DFT results

crystal & space group & system & functional & average volume per atom [Å³ per atom] & experiment \\
\hline
tetragonal Al1 Co2 Ga1 Mn2 Rh2 & P$\bar{4}$m2, No. 115 & superlattice with 2/2 periodicity & DFT (r2SCAN) & 12.7 & - \\
CrB-type VB & Cmcm, No. 63 & - & DFT-PBEsol & 8.9 & volume = 9.43 Å³/atom (diffraction) \\